Calculated properties

As measured, BiI3 (R-3) has a formation enthalpy of -150 kJ/mol (298 K). When rhombohedral bismuth triiodide (R-3, No. 148) is calculated with OFR2, the energy of formation is -0.48 eV per atom.

When BaSe (Fm-3m) is measured, the band gap is 3.6 eV. When rock-salt BaSe (Fm-3m) (on the r2SCAN+rVV10 structure) is calculated with B3LYP, the calculated band gap is 3.29 eV.

When cubic double perovskite barium magnesium tungstate is calculated with r2SCANh (remark: the highest of several), the LO phonon at Γ is 714 cm⁻¹.

Experimentally, ScCu (Pm-3m) has a volume of 17.26 Å³/atom (diffraction). We ran DFT (PBEsol) on B2 ScCu (Pm-3m, No. 221) and found that its volume is 16.5 Å³ per atom.

In the lab, Ga2Se3 (Cc) shows a = 6.66 Å (diffraction structure determination, on the paper's own axes). When β-gallium(III) selenide is calculated with PBE0, the lattice constant a is 6.738 Å, the lattice constant b is 11.872 Å, the lattice constant c is 6.692 Å and the cell angle β is 108.47 degrees.

Experimentally, Ga2SnGeS6 (Fdd2) has a volume of 23.79 Å³/atom (298 K, diffraction). We ran HSE06+D3 on Ga2SnGeS6 (Fdd2, No. 43) (remark: D3 may have made this false; it relaxed far from the starting structure) and found that its volume is 23.1 Å³ per atom.

When KBr (Fm-3m) is measured, a = 6.599 Å (single crystal, 298 K, grown from aqueous solution at 1 g, aged 4 years). When rocksalt potassium bromide is calculated with hybrid DFT (HSE06), the lattice constant a is 6.664 Å.

Experiment gives BaTiO3 (P4mm) a band gap of 3.2 eV. We ran SCAN on tetragonal barium titanate (P4mm, No. 99) and found that its calculated band gap is 2.24 eV.

Measurements on K2Hg(CN)4 (Fd-3m) find a = 12.79 Å (H1_1 (spinel type), diffraction). We ran PBE0 on K2Hg(CN)4 (Fd-3m) and found that its lattice constant a is 12.926 Å.

We ran DFT (PBE) on Cs2MgGe3Se8 (P212121, No. 19) and found that its energy of formation is -0.73 eV per atom.

When chalcostibite copper antimony disulfide is calculated with DFT (PBEsol) (remark: the highest of several in any direction), the LO phonon at Γ is 343 cm⁻¹.

Experimentally, LiBaF3 (Pm-3m) has a refractive index of 1.5 (at 589 nm). We ran r2SCAN with independent particles and G0W0's gap, at 589 nm on cubic perovskite lithium barium fluoride (based on the r2SCAN crystal structure) and found that its refractive index is 1.51 and its birefringence is 0.000.

We ran revTPSS on perovskite YTiO3 (Pnma, No. 62) and found that its energy of formation is -3.29 eV per atom.

Experiment gives Li2IrO3 (C2/m) a = 5.17, b = 8.937, c = 5.123 Å (powder XRD, on the paper's own axes). When α-Li2IrO3 (C2/m) is calculated with RPBE, the lattice constant a is 5.392 Å, the lattice constant b is 8.573 Å, the lattice constant c is 5.306 Å and the cell angle β is 110.81 degrees.

Experiment gives Dy2O3 (Ia-3) a formation enthalpy of -446.8 kcal/mol (body-centred cubic, 298.15 K). We ran LAK on bixbyite dysprosium oxide and found that its energy of formation is -3.88 eV per atom.

We ran r2SCANh on sulvanite (Cu3VS4) (remark: the highest polar mode's) and found that its TO phonon at Γ is 461 cm⁻¹.

We ran revTPSS on indium monotelluride (Fm-3m, No. 225) (remark: the same as its TO mode, since it is a metal in this method) and found that its LO phonon at Γ is 88.1 cm⁻¹.

When lithium zinc phosphate (Cc, No. 9) is calculated with DFT (r2SCAN), the electronic permittivity is 2.57.

When Ca2Mg5Si8O22(OH)2 (C2/m, No. 12) is calculated with revPBE, the electronic permittivity is 2.70.

When HoPt3 (Pm-3m) is calculated with RPBE, the energy of formation is -1.01 eV per atom.

We ran LAK on Ba2ZnV2O8 (P21/c, No. 14) and found that its calculated least direct gap is 3.95 eV.

When rocksalt vanadium monoxide is calculated with vdW-DF2 (remark: in its own antiferromagnetic order), the net moment is 0.00 μB per atom.

Experiment gives Mo2N (phase not stated) a bulk modulus of 301 GPa. When tetragonal dimolybdenum nitride is calculated with OFR2, the bulk modulus is 321 GPa.

When CsCu2I3 (Cmcm, No. 63) (after r2SCAN+rVV10 structural relaxation) is calculated with DD-r2SCANH with spin-orbit coupling, the calculated band gap is 4.04 eV.

When Ag3VO4 (C2/c) is calculated with PBE+U, the calculated band gap is 0.99 eV.

We ran DD-r2SCANH with spin-orbit coupling on KCu4AsS4 (P21) (on the r2SCAN structure) and found that its calculated least direct gap is 2.28 eV.

In experiments on LuNi2B2C (I4/mmm), the C33 is 306.8 GPa (77 K, ultrasonic phase method), the C44 is 59.7 GPa (77 K, ultrasonic phase method) and the C66 is 157.1 GPa (77 K, ultrasonic phase method). We ran BEEF-vdW on lutetium nickel borocarbide (I4/mmm, No. 139) and found that its elastic constant C33 is 297 GPa, its elastic constant C44 is 53.2 GPa and its elastic constant C66 is 136 GPa.

When Pr3Ga3Ge2O10S3 (P-62c, No. 190) is calculated with vdW-DF-cx, the energy of formation is -2.21 eV per atom.

Experimentally, CsH (Fm-3m) has a formation enthalpy of -54.19 kJ/mol (powder, 298.15 K, National Bureau of Standards evaluation of thermochemical measurements). When rocksalt cesium hydride is calculated with r2SCAN+D4, the energy of formation is -0.32 eV per atom.

Experiment gives BaCuSeF (P4/nmm) a band gap of 3.0 eV (optical measurement). We ran CAM-B3LYP on BaCuSeF (P4/nmm, No. 129) (based on the r2SCAN crystal structure) and found that its calculated band gap is 5.33 eV.

In the lab, Cd3P2 (P42/nmc) shows a band gap of 0.55 eV (bulk). We ran PBEsol-1/2 on α-cadmium phosphide (P42/nmc, No. 137) (based on the r2SCAN crystal structure) and found that its calculated least direct gap is 0.98 eV.

When SmScO3 (Pnma) is measured, the band gap is 5.55 eV (film, ellipsometry). We ran LAK on SmScO3 (Pnma) (remark: 4f levels left out) and found that its calculated band gap is 5.07 eV.